Calculations on Ge3S2BrCl (space group Cm) with PET-OMat-S (machine-learned potential) yield a volume per atom of 28.5 A^3/atom.

Calculations on NaLiCdO2 (space group C2/m) (+2.25% biaxial strain in the (001) plane) with r²SCAN+D3(BJ) yield a volume per atom of 12.8 A^3/atom.

Calculations on NaKS (space group F-43m) with PET-OMAD-S (machine-learned potential) yield a volume per atom of 28.3 A^3/atom.

Calculations on MgSO4 (space group I-4) with MACE-MPA-0+D3(BJ) (machine-learned potential) yield a volume per atom of 16.3 A^3/atom. As measured, MgSO4 (Pnma) has a volume of 11.30 Å³/atom (4 K, diffraction).

With DFT-LDA, we obtain for HfRu2P2 (space group I4/mmm) a volume per atom of 14.0 A^3/atom.

Calculations on MgZn5Te6 (space group P3m1) (-1.6% biaxial strain in the (10-10) plane) with r2SCAN meta-GGA yield a volume per atom of 28.8 A^3/atom.

With HSE06 hybrid DFT, we obtain for Cs5CuAs2 (space group R-3m) a volume per atom of 39.7 A^3/atom.

With DFT-LDA, we obtain for Nb3IrPd2 (space group P4/mmm) a volume per atom of 15.4 A^3/atom.

With PET-OMat-S (machine-learned potential), we obtain for corundum-type V2O3 a volume per atom of 10.7 A^3/atom. Measurements on it find a volume of 9.86 Å³/atom (diffraction).

With GFN1-xTB (tight binding), we obtain for SnSi2 (space group I-4m2) a volume per atom of 25.1 A^3/atom.

With HSE06 hybrid DFT, we obtain for Nb3MoRu2 (space group Cmmm) a volume per atom of 15.8 A^3/atom.

With r2SCAN meta-GGA, we obtain for Ba2PBr (space group R-3m) a volume per atom of 37.6 A^3/atom.

Calculations on AgSc2AsSe2 (space group I-4m2) with optB86b-vdW yield a volume per atom of 27.5 A^3/atom.

Calculations on Hf2Ti2CN3 (space group P4mm) with BLYP yield a volume per atom of 11.4 A^3/atom.

With rev-vdW-DF2, we obtain for WMo2STe3Se2 (space group Cm) a volume per atom of 23.8 A^3/atom.

With r2SCAN meta-GGA, we obtain for Nb3Pt2 (space group I4/mmm) a volume per atom of 16.6 A^3/atom.

With rVV10, we obtain for CO2 (space group Pa-3) (at 4 GPa) a volume per atom of 11.6 A^3/atom. As measured, CO2 (Pa-3) at ambient pressure has a volume of 14.82 Å³/atom (150 K, diffraction).

With MACE-MPA-0 (machine-learned potential), we obtain for Ga2PSb (space group R3m) (+2.4% biaxial strain in the (0001) plane) a volume per atom of 26.0 A^3/atom.

Calculations on Sc3W2Se (space group Immm) with r2SCAN meta-GGA yield a volume per atom of 19.8 A^3/atom.

Calculations on Ga7N5As2 (space group R3m) with r2SCAN meta-GGA yield a volume per atom of 14.7 A^3/atom.

With r2SCAN meta-GGA, we obtain for Al3P2As (space group I-4m2) (+3% biaxial strain in the (001) plane) a volume per atom of 21.9 A^3/atom.

With r2SCAN meta-GGA, we obtain for Sc4Au3 (space group R-3m) a volume per atom of 21.3 A^3/atom.

Calculations on InGaAlP3 (space group P3m1) (+1% biaxial strain in the (0001) plane) with GGA-PBEsol yield a volume per atom of 22.2 A^3/atom.

With r2SCAN meta-GGA, we obtain for CsRbCaCl2Br2 (space group I4mm) a volume per atom of 36.6 A^3/atom.